[GGA-PBE] CHf2N2Ti [No. 156]: volume = 11.3 Å³ per atom
[GGA-PBEsol] GeO6SnZn2 [No. 12], -2% axial strain in the [001] direction: volume = 11.3 Å³ per atom
[PET-OMat-S (machine-learned potential)] Ruddlesden–Popper Li2Nb2O7Sr [No. 139], (001)-plane biaxial strain: -2%: volume = 12.2 Å³ per atom; vs lab value: unstrained Li2Nb2O7Sr (I4/mmm): volume 11.76 Å³/atom (diffraction)
[r²SCAN] zirconium silicate [No. 65], at p = 6 GPa: volume = 10.1 Å³ per atom; vs lab value: ZrSiO4 (I41/amd) at ambient pressure: volume 10.91 Å³/atom (diffraction)